Computed values

Compound, Space group, Functional, Remark, Highest optical phonon frequency at Γ [cm^-1], experimental value
CdSnPAs, #160, PET-OMAD-S (machine-learned potential), without LO-TO splitting, 284, -
Al5PAs4, #160, DFT-PBE, without LO-TO splitting, 426, -
Sr4In2PN, #38, PET-OMat-S (machine-learned potential), without LO-TO splitting, 340, -
Ga4TeSe3, P2/m, PET-OMAD-S+D3(BJ) (machine-learned potential), without LO-TO splitting, 301, -
NiAg2Al5, #25, EAM (force field), doubtful: it relaxed to a cell whose proportions differ from the given one's by over 8%; without LO-TO splitting, 281, -
MgGeO3, #12, MACE-MPA-0 (machine-learned potential), without LO-TO splitting, 769, "MgGeO3 (R-3): highest zone-centre phonon = 719 cm⁻¹ (powder, 293 K, Raman spectroscopy)"
PtNiGeSi, #11, MACE-MPA-0 (machine-learned potential), without LO-TO splitting, 327, -
Pb3CdS4, #166, PET-OMat-S (machine-learned potential), without LO-TO splitting, 236, -
TiMoN2, P-6m2, PET-OMAD-S (machine-learned potential), without LO-TO splitting, 607, -
TiNbSi2, #71, PET-OMat-S (machine-learned potential), without LO-TO splitting, 386, -
VCoNiSi3, R3m, MACE-MPA-0 (machine-learned potential), without LO-TO splitting, 331, -
PtPdSi2, #11, DFT-PBE, without LO-TO splitting, 379, -
MgTiO3, #12, rigid-ion Morse (force field), doubtful: it relaxed to a cell whose proportions differ from the given one's by over 8%; without LO-TO splitting, 816, "MgTiO3 (R-3): highest zone-centre phonon = 714 cm⁻¹ (powder, 293 K, Raman spectroscopy)"
Ta2NbN3, #190, DFT-PBE, without LO-TO splitting, 666, -
Bi2Sb2S3Te3, #8, PET-OMAD-S+D3(BJ) (machine-learned potential), without LO-TO splitting, 249, -
ScVSi4, #22, MACE-MPA-0 (machine-learned potential), without LO-TO splitting, 409, -
Co6Pd, #12, MEAM (force field), without LO-TO splitting, 334, -
Co2Cu2Al, Imm2, EAM (force field), doubtful: it relaxed to a cell whose proportions differ from the given one's by over 8%; without LO-TO splitting, 290, -
Fe2CoPd, #123, PET-OMat-S (machine-learned potential), without LO-TO splitting, 243, -
TaMoN2, #44, MACE-MPA-0 (machine-learned potential), without LO-TO splitting, 555, -
BiSbTe3, #71, MACE-MPA-0 (machine-learned potential), doubtful: it relaxed to a cell whose proportions differ from the given one's by over 8%; without LO-TO splitting, 117, "BiSbTe3 (alloy, R-3m): highest zone-centre phonon = 155.5 cm⁻¹ (Raman)"
Ti2CoAl3, #99, DFT-PBEsol, without LO-TO splitting, 381, -
VGeO4, Cmmm, DFT-PBEsol, without LO-TO splitting, 798, -
CoAg2Cu, Ama2, SevenNet-l3i5 (machine-learned potential), without LO-TO splitting, 213, -